Relaxed structures from a DFT study of interstitial Fe in BeO (P63mc)

They can include metastable forms and reference structures, such as a clean host or a free molecule. Learned potentials proposed many of the starting structures, and made any amorphous part.

A periodic cell (Be52FeO52, charge +2, net moment 4 μB), relaxed in DD-RSH-CAM with forces of up to 0.19 eV/Å left:
105
Lattice="6.7271 6.991 0 -2.6908 9.3213 0 4.0363 2.3303 8.741" pbc="T T T"
Be 1.346 3.9 0.011
Be 0.007 6.222 0
Be 2.665 6.236 0.006
Be 2.684 10.868 0.008
Be 5.385 10.866 0.009
Be 4.021 14.674 1.171
O 5.326 6.249 1.525
O -1.295 8.587 1.532
O 3.966 8.616 1.618
O 0.067 10.943 1.627
O 4.039 13.184 1.56
O 1.346 3.897 1.663
O 4.049 3.927 1.654
O -0.008 6.234 1.655
O 2.683 6.239 1.659
O 6.726 8.53 1.661
O 1.333 8.563 1.658
O 2.69 10.91 1.659
O 5.382 10.889 1.661
Be 5.232 7.953 2.097
Be -1.196 10.252 2.087
Be 2.714 3.166 2.19
Be 4.001 5.449 2.185
Be 1.34 5.454 2.19
Be 0.026 7.764 2.185
Be 2.653 7.785 2.192
Be 1.38 10.118 2.191
Be 6.729 10.147 2.2
Be 4.015 10.162 2.194
Be 5.384 12.448 2.192
Be 2.688 12.455 2.192
Fe 6.717 6.589 2.88
O 2.697 3.116 3.839
O 1.34 5.448 3.836
O 2.682 7.78 3.839
O 5.364 7.78 3.815
O 8.089 7.771 3.826
O 1.348 10.109 3.844
O 4.03 10.112 3.839
O 6.731 10.115 3.837
O 2.698 12.439 3.846
O 5.372 12.439 3.839
O 4.04 5.448 3.851
O -0.005 7.776 3.85
O 4.029 14.726 4.234
Be 1.351 3.905 4.373
Be 4.038 3.883 4.378
Be 2.67 6.223 4.376
Be 1.355 8.554 4.376
Be 4.006 8.57 4.378
Be 6.727 8.622 4.415
Be 0.032 10.9 4.378
Be 2.691 10.888 4.375
Be 5.377 10.89 4.373
Be 6.723 13.196 4.378
Be 4.038 13.155 4.452
Be 5.267 6.135 4.591
Be 5.493 15.475 4.575
O 4.037 3.899 6.026
O 2.686 6.219 6.021
O 1.35 8.555 6.041
O 4.04 8.552 6.011
O 6.724 8.55 6.018
O 9.423 8.554 6.038
O 2.679 10.877 6.044
O 5.386 10.879 6.014
O 8.068 10.886 6.016
O 6.723 13.21 6.021
O 5.337 6.233 6.135
O 4.04 13.17 6.091
O 5.42 15.555 6.12
Be 2.686 3.14 6.528
Be 2.709 7.763 6.537
Be 1.346 10.098 6.506
Be 4.052 10.101 6.532
Be 8.067 12.442 6.547
Be 4.002 5.439 6.607
Be 5.37 7.794 6.594
Be 8.063 7.789 6.572
Be 6.723 10.114 6.553
Be 2.687 12.443 6.558
Be 5.39 12.419 6.574
Be 4.035 14.749 6.589
Be 6.743 14.741 6.584
O 4.028 5.438 8.239
O 6.731 5.459 8.222
O 2.718 7.748 8.182
O 5.376 7.787 8.228
O 8.044 7.791 8.195
O 4.058 10.103 8.178
O 6.722 10.111 8.201
O 9.402 10.141 8.186
O 5.391 12.428 8.219
O 2.696 12.462 8.204
O 8.068 12.451 8.2
O 6.715 14.741 8.204
O 8.073 17.084 8.307
Be 9.301 8.629 8.625
Be 2.801 10.943 8.624
Be 4.034 3.902 8.71
Be 5.392 10.885 8.738
Be 8.033 10.922 8.697
Be 4.074 13.244 8.707
Be 8.083 15.366 8.651
Be 5.374 15.552 8.74

A periodic cell (Be52FeO52, charge -2, net moment 2 μB), relaxed in DD-RSH-CAM with forces of up to 0.16 eV/Å left:
105
Lattice="6.7271 6.991 0 -2.6908 9.3213 0 4.0363 2.3303 8.741" pbc="T T T"
Be 1.383 8.555 0.019
Be 4.021 8.599 0.006
Be 0.001 10.905 0.016
Be 2.693 10.909 0.021
Be 4.057 13.215 0
Be 2.64 6.24 0.05
O 4.72 6.599 1.299
O -0.947 8.738 1.431
Fe 3.908 15.462 1.477
O 1.33 3.907 1.634
O 4.026 3.891 1.605
O -0.059 6.231 1.64
O 2.428 6.327 1.596
O 6.723 8.571 1.593
O 3.982 8.719 1.646
O 5.407 10.869 1.648
O 1.414 8.606 1.653
O 2.672 10.921 1.664
O 0.018 10.967 1.664
O 4.096 13.035 1.668
Be 0.063 7.803 2.143
Be 2.694 3.173 2.166
Be 4.514 5.339 2.248
Be 1.308 5.477 2.163
Be 2.688 7.775 2.15
Be 5.27 7.832 2.151
Be -1.312 10.088 2.191
Be 1.342 10.135 2.172
Be 6.739 10.093 2.151
Be 4.017 10.169 2.195
Be 5.422 12.386 2.188
Be 2.664 12.457 2.177
Be 3.807 14.18 2.8
O 2.699 3.128 3.833
O 1.322 5.446 3.835
O 0.025 7.767 3.82
O 2.689 7.785 3.833
O 5.348 7.819 3.814
O 1.346 10.11 3.838
O 6.741 10.086 3.81
O 3.976 5.452 3.862
Be 5.488 6.155 3.879
O 8.091 7.763 3.851
O 4.036 10.118 3.852
O 2.708 12.407 3.888
O 5.409 12.375 3.87
Be 1.347 3.9 4.34
Be 2.69 6.227 4.341
Be 6.717 8.528 4.338
O 4.148 14.547 4.25
Be 4.045 3.928 4.369
Be 1.354 8.548 4.352
Be 4.029 8.537 4.365
Be 5.409 10.843 4.368
Be 0.001 10.892 4.359
Be 2.687 10.864 4.379
Be 6.731 13.206 4.371
Be 5.408 15.495 4.392
Be 4.085 13.05 4.585
O 4.053 3.9 6
O 2.682 6.231 6.02
O 1.351 8.548 6.009
O 4.033 8.543 6.005
O 6.721 8.553 5.983
O 9.424 8.568 6.006
O 2.697 10.866 6.022
O 5.409 10.862 6.013
O 8.066 10.898 5.982
O 6.724 13.214 6.031
O 5.426 15.545 6.045
O 5.392 6.221 6.141
O 4.06 13.107 6.149
Be 2.696 3.156 6.493
Be 4.069 5.474 6.535
Be 5.384 7.737 6.545
Be 2.697 7.772 6.543
Be 8.05 7.762 6.506
Be 4.066 10.079 6.523
Be 6.744 10.091 6.542
Be 8.079 12.45 6.544
Be 4.023 14.766 6.535
Be 1.349 10.101 6.552
Be 2.679 12.426 6.569
Be 5.413 12.402 6.612
Be 6.737 14.775 6.566
O 7.992 7.75 8.098
O 4.11 10.087 8.134
O 9.395 10.199 8.088
O 6.738 5.438 8.211
O 4.025 5.456 8.204
O 2.699 7.775 8.19
O 5.357 7.782 8.195
O 6.746 10.128 8.179
O 5.403 12.437 8.237
O 2.689 12.47 8.163
O 8.064 12.476 8.195
O 6.739 14.781 8.207
O 8.127 17.08 8.163
Be 9.142 8.697 8.6
Be 2.839 10.925 8.635
Be 4.027 3.905 8.704
Be 5.382 6.233 8.711
Be 4.042 8.55 8.732
Be 9.425 13.218 8.734
Be 5.367 15.56 8.718

A periodic cell (Be52FeO52, charge -4, net moment 2 μB), relaxed in DD-RSH-CAM with forces of up to 0.10 eV/Å left:
105
Lattice="6.7271 6.991 0 -2.6908 9.3213 0 4.0363 2.3303 8.741" pbc="T T T"
Be 1.412 3.909 0
Be 0.019 6.195 0.013
Be 3.543 8.997 0.075
Be 1.487 12.55 0.092
Fe 1.949 10.453 0.67
O 5.406 10.876 1.623
O 4.047 13.227 1.626
O 1.356 3.885 1.663
O 4.002 3.919 1.702
O -0.01 6.191 1.672
O 2.676 6.234 1.655
O 5.379 6.223 1.655
O -1.37 8.547 1.677
O 4.031 8.509 1.699
O 6.696 8.558 1.673
Be 3.814 10.166 1.739
O 1.265 8.512 1.788
O -0.082 10.85 1.808
Be 2.637 12.208 1.753
Be 4.042 5.428 2.15
Be 2.716 3.103 2.222
Be 1.355 5.438 2.175
Be -0.047 7.74 2.211
Be 2.685 7.798 2.196
Be 5.343 7.784 2.165
Be -1.407 10.101 2.217
Be 6.705 10.099 2.184
Be 5.343 12.403 2.174
Be 4.002 14.749 2.176
Be 1.168 10.026 2.525
O 2.595 10.818 2.537
O 1.347 5.442 3.827
O 4.038 5.461 3.823
O 2.687 7.786 3.838
O 5.373 7.766 3.846
O 6.743 10.099 3.825
O 5.368 12.417 3.827
O 4.026 14.778 3.827
O 2.692 3.111 3.876
O -0.045 7.732 3.864
O 8.008 7.772 3.87
O 1.15 10.012 4.059
O 4.107 10.065 4.098
Be 2.756 10.924 4.103
O 2.691 12.521 4.092
Be 2.725 6.243 4.319
Be 1.355 3.871 4.353
Be 4.06 3.898 4.413
Be 5.375 6.227 4.352
Be 1.338 8.51 4.412
Be 6.693 8.548 4.376
Be 4.049 8.573 4.404
Be 5.376 10.852 4.395
Be 4.007 13.225 4.396
Be 6.695 13.185 4.359
Be 5.347 15.55 4.367
Be -0.069 10.886 4.468
O 2.762 6.258 5.915
O 5.398 6.237 5.999
O 1.429 8.549 5.985
O 6.719 8.555 6.006
O 5.436 10.871 6.003
O 8.08 10.869 5.965
O 6.744 13.213 5.986
O 4.058 13.277 6.008
O 5.384 15.579 5.976
O 4.017 3.939 6.064
O 4.07 8.524 6.068
O 9.408 8.577 6.068
O 2.705 10.903 6.153
Be 8.161 12.431 6.396
Be 6.765 14.838 6.425
Be 2.735 7.776 6.538
Be 6.742 10.107 6.54
Be 5.339 12.408 6.53
Be 4.058 14.795 6.534
Be 2.698 3.141 6.631
Be 4.062 5.462 6.557
Be 5.402 7.777 6.573
Be 8.083 7.805 6.622
Be 1.383 10.144 6.57
Be 4.034 10.118 6.554
Be 2.692 12.444 6.565
O 8.411 12.473 7.894
O 6.913 15.034 7.923
O 4.887 12.139 7.965
O 6.704 5.475 8.133
O 6.686 10.078 8.141
O 4.131 5.484 8.206
O 2.745 7.779 8.189
O 5.41 7.775 8.22
O 8.082 7.92 8.173
O 4.001 10 8.25
O 9.504 10.096 8.188
O 8.117 17.154 8.226
O 2.616 12.485 8.251
Be 7.335 13.553 8.441
Be 4.023 13.247 8.643
Be 3.997 3.893 8.736
Be 6.788 8.57 8.723
Be 9.394 8.614 8.709
Be 5.371 10.839 8.651
Be 2.703 10.92 8.73
Be 9.535 13.215 8.707
Be 8.129 15.645 8.71

A periodic cell (Be52FeO52, charge +3, net moment 1 μB), relaxed in DD-RSH-CAM with forces of up to 0.13 eV/Å left:
105
Lattice="6.7271 6.991 0 -2.6908 9.3213 0 4.0363 2.3303 8.741" pbc="T T T"
Be 1.374 3.932 0.018
Be 0.001 6.206 0.014
Be 2.68 6.229 0.014
Be 1.36 8.549 0.018
Be 2.691 10.871 0.022
Be 5.352 10.924 0.016
Be 1.344 13.187 0.019
Be 3.995 8.567 0.052
Be 0.047 10.882 0.059
Be 4.026 13.16 0.051
Fe 6.728 6.866 0.669
O 6.73 8.488 1.61
O 1.345 3.887 1.662
O 4.041 3.893 1.666
O -0.006 6.227 1.653
O 2.707 6.217 1.652
O 1.326 8.545 1.664
O 4.031 8.548 1.68
O 0.007 10.873 1.699
O 2.689 10.871 1.681
O 5.387 10.877 1.662
O 4.032 13.203 1.689
O 5.457 6.237 1.825
O -1.425 8.568 1.836
Be 2.696 3.129 2.2
Be 4.031 5.437 2.194
Be 1.35 5.455 2.194
Be -0.001 7.753 2.199
Be 2.671 7.76 2.199
Be 1.36 10.088 2.201
Be 4.038 10.11 2.203
Be 6.731 10.174 2.21
Be 2.685 12.423 2.201
Be 5.392 12.432 2.208
Be 5.275 7.789 2.328
Be -1.25 10.118 2.338
Be 4.031 14.649 2.4
O 1.345 5.441 3.839
O 4.038 5.446 3.846
O -0.004 7.763 3.848
O 2.686 7.768 3.837
O 6.734 10.098 3.825
O 2.695 3.109 3.869
O 5.374 7.787 3.89
O 8.085 7.79 3.921
O 1.344 10.107 3.905
O 4.034 10.103 3.864
O 2.692 12.42 3.875
O 5.386 12.427 3.853
O 4.033 14.723 3.955
Be 4.04 3.912 4.343
Be -0.002 10.899 4.35
Be 2.71 10.877 4.296
Be 1.34 3.906 4.361
Be 2.682 6.218 4.369
Be 5.375 6.213 4.414
Be 1.34 8.506 4.357
Be 4.015 8.539 4.389
Be 6.707 8.571 4.397
Be 5.4 10.886 4.364
Be 4.055 13.177 4.419
Be 6.73 13.201 4.383
Be 5.39 15.504 4.408
O 4.041 3.921 6.017
O 2.68 6.227 6.024
O 5.387 6.22 6.048
O 1.335 8.522 6.013
O 4.03 8.521 6.02
O 6.696 8.558 6.023
O 5.425 10.877 6.009
O 8.084 10.887 6.028
O 6.725 13.201 6.043
O 5.371 15.501 6.037
O 4.035 13.185 6.062
O 9.403 8.551 6.165
O 2.71 10.871 6.169
Be 1.347 10.022 6.365
Be 2.699 3.215 6.455
Be 4.029 5.513 6.524
Be 7.906 7.674 6.496
Be 4.204 10.012 6.488
Be 2.682 12.515 6.461
Be 2.683 7.757 6.565
Be 5.368 7.759 6.574
Be 6.75 10.11 6.57
Be 5.401 12.423 6.578
Be 8.068 12.447 6.569
Be 4.026 14.739 6.583
Be 6.717 14.73 6.577
Be 9.294 8.483 7.844
Be 2.815 10.806 7.842
O 8.01 7.729 8.136
O 4.106 10.067 8.134
O 6.716 5.412 8.239
O 4.032 5.545 8.181
O 2.671 7.796 8.221
O 5.385 7.782 8.22
O 6.754 10.107 8.222
O 9.48 10.077 8.216
O 2.631 12.397 8.226
O 5.375 12.423 8.234
O 8.081 12.422 8.232
O 6.73 14.76 8.232
O 8.069 17.098 8.163
Be 4.037 4.13 8.634

A periodic cell (Be52FeO52, charge +3, net moment 5 μB), relaxed in DD-RSH-CAM:
105
Lattice="6.7271 6.991 0 -2.6908 9.3213 0 4.0363 2.3303 8.741" pbc="T T T"
Be 1.371 3.932 0.016
Be 0.001 6.213 0.015
Be 2.682 6.232 0.014
Be 1.359 8.55 0.019
Be 4 8.567 0.038
Be 0.042 10.883 0.044
Be 2.69 10.87 0.021
Be 5.356 10.92 0.015
Be 4.028 13.149 0.035
Be 1.344 13.195 0.017
Fe 4.038 16.083 0.728
O 6.73 8.511 1.612
O 1.346 3.886 1.659
O 4.038 3.893 1.666
O -0.003 6.226 1.654
O 2.702 6.216 1.654
O 1.331 8.544 1.667
O 4.033 8.547 1.675
O 0.005 10.871 1.694
O 2.689 10.874 1.679
O 5.385 10.879 1.659
O 4.032 13.214 1.686
O 5.41 6.21 1.886
O -1.379 8.543 1.9
Be 2.694 3.129 2.197
Be 4.008 5.429 2.223
Be 1.348 5.45 2.193
Be 0.02 7.744 2.227
Be 2.673 7.759 2.197
Be 1.36 10.088 2.198
Be 4.039 10.111 2.198
Be 6.731 10.157 2.2
Be 2.679 12.423 2.199
Be 5.398 12.428 2.205
Be 5.267 7.804 2.342
Be -1.242 10.134 2.354
Be 4.028 14.614 2.46
O 1.343 5.441 3.838
O 2.69 7.768 3.836
O 6.732 10.098 3.822
O 5.385 12.429 3.85
O 2.694 3.109 3.865
O 4.025 5.443 3.868
O 0.008 7.755 3.869
O 5.374 7.791 3.899
O 8.084 7.793 3.929
O 1.345 10.107 3.902
O 4.035 10.104 3.86
O 2.694 12.423 3.871
O 4.032 14.718 3.985
Be 4.036 3.909 4.348
Be 2.71 10.879 4.291
Be 1.337 3.906 4.357
Be 2.676 6.217 4.376
Be 5.367 6.215 4.425
Be 1.347 8.504 4.361
Be 4.012 8.541 4.389
Be 6.707 8.576 4.402
Be 0.001 10.903 4.356
Be 5.402 10.886 4.358
Be 4.057 13.168 4.434
Be 6.733 13.196 4.391
Be 5.399 15.504 4.416
O 4.041 3.928 6.011
O 2.677 6.228 6.029
O 1.339 8.517 6.007
O 4.03 8.521 6.019
O 6.692 8.561 6.025
O 5.426 10.879 6.005
O 8.077 10.894 6.018
O 6.724 13.201 6.047
O 5.374 15.504 6.04
O 5.386 6.224 6.054
O 9.4 8.557 6.142
O 2.716 10.877 6.147
O 4.042 13.188 6.062
Be 1.349 10.017 6.357
Be 2.695 3.236 6.454
Be 4.027 5.515 6.527
Be 7.897 7.672 6.491
Be 4.211 10.009 6.479
Be 2.684 12.534 6.465
Be 2.684 7.757 6.565
Be 5.366 7.761 6.579
Be 6.75 10.114 6.568
Be 5.403 12.423 6.581
Be 8.065 12.45 6.569
Be 4.029 14.742 6.585
Be 6.719 14.73 6.576
Be 9.282 8.51 7.784
Be 2.83 10.831 7.784
O 8.017 7.74 8.129
O 4.101 10.074 8.126
O 8.069 17.088 8.095
O 6.719 5.42 8.237
O 4.032 5.537 8.182
O 2.673 7.796 8.22
O 5.384 7.786 8.222
O 6.751 10.109 8.219
O 9.461 10.096 8.176
O 2.648 12.416 8.186
O 5.377 12.424 8.234
O 8.079 12.427 8.23
O 6.73 14.761 8.231
Be 4.036 4.111 8.619

A periodic cell (Be52FeO52, charge +4, net moment 4 μB), relaxed in HSE06 with forces of up to 0.30 eV/Å left:
105
Lattice="6.7271 6.991 0 -2.6908 9.3213 0 4.0363 2.3303 8.741" pbc="T T T"
Be 1.351 3.894 0.011
Be 0.001 6.2 0.014
Be 2.669 6.225 0.004
Be 1.359 8.546 0.019
Be 3.998 8.576 0.027
Be 2.69 10.873 0.019
Be 5.362 10.892 0.005
Be 1.341 13.191 0.014
Be 0.052 10.897 0.081
Be 4.028 13.155 0.06
Fe 6.74 6.987 0.747
O 2.71 6.214 1.647
O 5.393 10.863 1.647
O 1.349 3.87 1.657
O 4.043 3.893 1.676
O 0.003 6.217 1.651
O 1.344 8.544 1.663
O 4.043 8.548 1.667
O 0.011 10.871 1.715
O 2.69 10.876 1.685
O 4.037 13.195 1.693
O 5.497 6.276 1.756
O -1.354 8.55 1.839
O 6.738 8.45 1.79
Be 2.688 3.118 2.202
Be 1.343 5.443 2.182
Be 3.959 5.404 2.203
Be 0.045 7.734 2.21
Be 2.682 7.765 2.19
Be 1.368 10.08 2.204
Be 4.045 10.11 2.189
Be 6.733 10.161 2.191
Be 2.688 12.418 2.198
Be 5.41 12.412 2.197
Be 5.276 7.849 2.368
Be -1.214 10.113 2.395
Be 4.102 14.624 2.378
O 1.347 5.438 3.824
O 4.046 5.444 3.838
O 2.689 7.769 3.829
O 6.73 10.087 3.818
O 5.393 12.42 3.838
O 2.701 3.109 3.892
O 0.005 7.753 3.855
O 5.366 7.773 3.913
O 1.348 10.096 3.905
O 4.041 10.094 3.853
O 2.689 12.421 3.914
O 4.04 14.731 3.927
O 8.096 7.773 3.957
Be 1.315 3.91 4.346
Be 4.032 3.914 4.288
Be 2.716 10.848 4.267
Be 2.666 6.23 4.356
Be 5.392 6.219 4.408
Be 1.343 8.497 4.361
Be 4.008 8.536 4.398
Be 6.709 8.567 4.407
Be 0.007 10.883 4.368
Be 5.4 10.878 4.359
Be 4.088 13.185 4.393
Be 6.734 13.194 4.384
Be 5.403 15.497 4.42
O 2.665 6.242 6.001
O 5.404 6.229 6.032
O 1.329 8.524 6.024
O 4.025 8.518 6.025
O 6.692 8.564 6.03
O 5.413 10.881 6.005
O 8.046 10.902 5.994
O 4.052 13.19 6.041
O 6.719 13.204 6.041
O 5.367 15.491 6.043
O 4.037 3.919 6.131
O 9.396 8.539 6.137
O 2.708 10.859 6.154
Be 2.732 12.453 6.245
Be 1.336 10.024 6.337
Be 2.607 3.166 6.38
Be 4.027 5.638 6.496
Be 7.898 7.666 6.497
Be 4.208 10.004 6.498
Be 2.673 7.771 6.574
Be 5.372 7.771 6.583
Be 6.73 10.113 6.57
Be 5.408 12.419 6.583
Be 8.053 12.455 6.562
Be 4.031 14.737 6.591
Be 6.713 14.73 6.585
Be 4.013 4.023 7.847
Be 9.283 8.501 7.854
Be 2.806 10.807 7.853
O 4.025 5.513 8.136
O 8.006 7.73 8.14
O 4.099 10.067 8.139
O 9.415 10.103 8.121
O 6.712 5.405 8.239
O 2.668 7.796 8.221
O 5.378 7.766 8.222
O 6.745 10.106 8.216
O 5.361 12.426 8.237
O 8.071 12.429 8.217
O 6.728 14.769 8.238
O 8.057 17.158 8.211
O 2.602 12.389 8.26

A periodic cell (Be52FeO52, charge -4, net moment 2 μB), relaxed in HSE06 with forces of up to 0.27 eV/Å left:
105
Lattice="6.7271 6.991 0 -2.6908 9.3213 0 4.0363 2.3303 8.741" pbc="T T T"
Be 1.422 3.905 0.006
Be 0.02 6.2 0.014
Be 3.518 9.026 0.086
Be 1.507 12.518 0.104
Fe 1.986 10.474 0.658
O 5.409 10.876 1.625
O 4.051 13.228 1.629
O 1.353 3.888 1.663
O 4.008 3.911 1.691
O -0.017 6.184 1.672
O 2.679 6.23 1.657
O 5.376 6.225 1.656
O -1.375 8.545 1.678
O 4.026 8.518 1.685
O 6.689 8.557 1.669
Be 3.823 10.181 1.729
Be 2.655 12.209 1.744
O 1.257 8.484 1.78
O -0.106 10.859 1.795
Be 4.043 5.423 2.143
Be 2.715 3.102 2.218
Be 1.353 5.438 2.174
Be -0.057 7.73 2.214
Be 2.683 7.799 2.189
Be 5.335 7.788 2.161
Be -1.419 10.099 2.218
Be 6.707 10.096 2.187
Be 5.34 12.399 2.178
Be 3.997 14.749 2.178
Be 1.175 10.029 2.472
O 2.609 10.826 2.515
O 1.348 5.441 3.827
O 4.039 5.458 3.817
O 2.69 7.785 3.832
O 5.371 7.764 3.843
O 6.738 10.099 3.827
O 5.368 12.418 3.829
O 4.024 14.775 3.827
O 2.693 3.112 3.871
O -0.047 7.729 3.866
O 8.005 7.772 3.869
O 1.155 10.017 4.034
O 4.105 10.063 4.092
Be 2.741 10.917 4.099
O 2.689 12.521 4.085
Be 2.725 6.242 4.314
Be 1.352 3.869 4.353
Be 4.056 3.899 4.41
Be 5.373 6.224 4.354
Be 1.338 8.513 4.396
Be 4.047 8.57 4.402
Be 6.688 8.55 4.379
Be 5.373 10.855 4.397
Be 4.009 13.22 4.396
Be 6.698 13.18 4.362
Be 5.345 15.549 4.366
Be -0.069 10.887 4.458
O 2.763 6.26 5.913
O 5.4 6.232 6.003
O 1.43 8.553 5.974
O 6.718 8.556 6.011
O 5.431 10.878 6.013
O 8.077 10.866 5.966
O 6.746 13.214 5.991
O 4.062 13.272 6.016
O 5.38 15.578 5.976
O 4.012 3.939 6.063
O 4.069 8.521 6.069
O 9.407 8.574 6.063
O 2.704 10.904 6.138
Be 8.161 12.429 6.394
Be 6.766 14.84 6.418
Be 2.731 7.776 6.54
Be 4.034 10.117 6.549
Be 5.353 12.417 6.537
Be 4.062 14.791 6.546
Be 2.694 3.138 6.633
Be 4.06 5.462 6.561
Be 5.404 7.775 6.577
Be 8.082 7.801 6.623
Be 1.38 10.142 6.563
Be 6.74 10.11 6.552
Be 2.69 12.447 6.559
O 8.411 12.462 7.896
O 6.907 15.041 7.919
O 4.939 12.171 7.996
O 6.719 5.462 8.149
O 4.136 5.48 8.21
O 2.74 7.778 8.194
O 5.411 7.775 8.223
O 8.079 7.909 8.177
O 4 10.016 8.245
O 6.683 10.09 8.155
O 9.498 10.097 8.191
O 2.626 12.479 8.246
O 8.11 17.157 8.22
Be 7.346 13.562 8.451
Be 3.996 3.891 8.736
Be 6.789 8.574 8.729
Be 9.389 8.612 8.713
Be 5.367 10.843 8.697
Be 2.698 10.92 8.733
Be 4.019 13.239 8.691
Be 9.537 13.21 8.712
Be 8.128 15.65 8.714

A periodic cell (Be52FeO52, charge -3, net moment 1 μB), relaxed in HSE06 with forces of up to 0.26 eV/Å left:
105
Lattice="6.7271 6.991 0 -2.6908 9.3213 0 4.0363 2.3303 8.741" pbc="T T T"
Be -0.004 6.217 0.005
Be 1.368 8.557 0.023
Be 4.024 8.602 0.026
Be -0.007 10.897 0.022
Be 2.69 10.91 0.025
Be 5.399 10.884 0
Be 2.644 6.246 0.061
Be 4.045 13.245 0.065
O 4.587 6.602 1.344
Fe 3.754 15.584 1.44
O -1.1 8.663 1.541
O 3.984 3.848 1.599
O 1.336 3.929 1.642
O 2.367 6.351 1.589
O 3.97 8.741 1.644
O 6.768 8.672 1.602
O -0.081 6.216 1.659
O 1.357 8.609 1.653
O 5.427 10.839 1.656
O -0.012 10.929 1.667
O 2.637 10.895 1.663
O 4.114 12.865 1.677
Be 2.699 7.782 2.14
Be 2.672 3.151 2.167
Be 4.551 5.282 2.181
Be 1.296 5.48 2.175
Be 0.031 7.784 2.159
Be 5.352 7.801 2.183
Be -1.395 10.09 2.197
Be 1.315 10.124 2.179
Be 6.757 10.122 2.171
Be 4.015 10.177 2.196
Be 5.441 12.332 2.219
Be 2.646 12.44 2.191
Be 3.839 14.153 2.539
Be 5.607 6.201 3.652
O 2.701 3.125 3.836
O 1.346 5.447 3.842
O 4.038 5.453 3.817
O 0.049 7.76 3.832
O 2.709 7.789 3.826
O 1.345 10.105 3.845
O 6.756 10.103 3.836
O 8.086 7.76 3.861
O 5.364 7.859 3.853
O 4.039 10.129 3.858
O 2.7 12.402 3.888
O 5.432 12.369 3.886
O 4.205 14.576 4.062
Be 2.743 6.225 4.315
Be 1.359 3.905 4.355
Be 4.067 3.946 4.356
Be 1.372 8.541 4.355
Be 4.04 8.548 4.375
Be 6.722 8.541 4.359
Be 5.411 10.845 4.388
Be 0.006 10.89 4.365
Be 2.69 10.868 4.383
Be 6.752 13.205 4.38
Be 5.433 15.502 4.388
Be 4.082 13.099 4.507
O 4.057 3.903 5.998
O 2.701 6.229 6.005
O 1.358 8.542 6.005
O 4.033 8.555 6.021
O 6.73 8.564 6
O 9.431 8.563 6.012
O 2.707 10.874 6.018
O 5.402 10.871 6.031
O 8.072 10.903 5.992
O 6.735 13.218 6.034
O 5.423 15.537 6.031
O 5.411 6.222 6.142
O 4.062 13.151 6.099
Be 2.702 3.153 6.507
Be 4.086 5.476 6.531
Be 5.388 7.737 6.546
Be 8.058 7.764 6.514
Be 4.024 14.773 6.546
Be 2.704 7.769 6.562
Be 1.367 10.093 6.562
Be 4.056 10.089 6.557
Be 6.746 10.101 6.558
Be 2.689 12.432 6.561
Be 5.407 12.42 6.599
Be 8.095 12.454 6.551
Be 6.747 14.778 6.573
O 7.987 7.74 8.1
O 9.38 10.208 8.095
O 8.186 17.048 8.142
O 6.737 5.432 8.212
O 4.03 5.451 8.193
O 2.705 7.762 8.198
O 5.356 7.783 8.194
O 4.095 10.1 8.178
O 6.741 10.138 8.185
O 5.394 12.444 8.227
O 2.705 12.461 8.167
O 8.066 12.484 8.195
O 6.738 14.783 8.21
Be 4.027 3.884 8.732
Be 5.379 6.231 8.711
Be 9.139 8.693 8.672
Be 2.751 10.904 8.695
Be 5.371 15.556 8.724

A periodic cell (Be52FeO52, charge -2, net moment 2 μB), relaxed in HSE06 with forces of up to 0.17 eV/Å left:
105
Lattice="6.7271 6.991 0 -2.6908 9.3213 0 4.0363 2.3303 8.741" pbc="T T T"
Be 1.377 8.551 0.016
Be 4.024 8.594 0.011
Be 0.002 10.902 0.014
Be 2.695 10.906 0.014
Be 4.059 13.22 0.002
Be 2.651 6.237 0.052
O 4.659 6.618 1.333
Fe 3.821 15.517 1.45
O -1.029 8.692 1.506
O 1.331 3.905 1.638
O 4.024 3.894 1.613
O -0.069 6.224 1.646
O 2.411 6.323 1.599
O 1.387 8.606 1.649
O 6.72 8.58 1.613
O 3.97 8.735 1.649
O 5.405 10.868 1.649
O 2.661 10.918 1.659
O 0.01 10.952 1.661
O 4.082 13.029 1.668
Be 2.687 7.775 2.146
Be 2.69 3.168 2.169
Be 4.512 5.35 2.245
Be 1.3 5.471 2.168
Be 0.056 7.789 2.154
Be 5.263 7.839 2.162
Be -1.327 10.094 2.188
Be 1.333 10.128 2.173
Be 6.739 10.099 2.162
Be 4.013 10.18 2.197
Be 2.652 12.44 2.173
Be 5.417 12.382 2.194
Be 3.803 14.21 2.726
O 2.699 3.122 3.832
O 1.327 5.441 3.836
O 0.041 7.763 3.825
O 2.7 7.783 3.828
O 5.356 7.819 3.822
O 8.086 7.753 3.845
O 1.35 10.111 3.836
O 6.744 10.086 3.819
O 3.986 5.45 3.859
Be 5.493 6.167 3.882
O 4.04 10.122 3.852
O 2.71 12.425 3.873
O 5.414 12.378 3.867
O 4.188 14.577 4.171
Be 1.348 3.898 4.346
Be 2.694 6.225 4.338
Be 6.72 8.527 4.344
Be 4.046 3.927 4.367
Be 1.367 8.545 4.35
Be 4.032 8.542 4.369
Be 5.41 10.845 4.375
Be 0.004 10.888 4.36
Be 2.693 10.874 4.375
Be 6.739 13.205 4.375
Be 5.44 15.509 4.404
Be 4.094 13.074 4.553
O 4.057 3.897 6
O 2.69 6.228 6.014
O 1.358 8.542 5.999
O 4.037 8.544 6.008
O 6.727 8.553 5.986
O 9.428 8.564 6.004
O 2.707 10.872 6.011
O 5.407 10.866 6.017
O 8.069 10.896 5.984
O 6.729 13.214 6.029
O 5.43 15.545 6.043
O 5.402 6.218 6.107
O 4.062 13.132 6.127
Be 2.698 3.151 6.498
Be 4.076 5.47 6.53
Be 5.389 7.736 6.542
Be 2.702 7.769 6.547
Be 8.059 7.766 6.514
Be 1.362 10.095 6.54
Be 4.063 10.083 6.536
Be 6.746 10.092 6.549
Be 8.085 12.447 6.545
Be 4.029 14.771 6.54
Be 2.686 12.426 6.565
Be 5.413 12.408 6.605
Be 6.746 14.773 6.567
O 8.001 7.745 8.106
O 9.396 10.197 8.092
O 8.158 17.06 8.134
O 4.032 5.447 8.2
O 6.74 5.439 8.211
O 2.704 7.767 8.192
O 5.362 7.776 8.189
O 4.101 10.09 8.155
O 6.748 10.127 8.182
O 5.401 12.438 8.232
O 2.7 12.462 8.169
O 8.067 12.474 8.191
O 6.742 14.78 8.206
Be 9.176 8.682 8.635
Be 4.028 3.884 8.713
Be 5.383 6.229 8.713
Be 4.044 8.548 8.737
Be 2.798 10.91 8.667
Be 9.431 13.211 8.733
Be 5.375 15.563 8.722
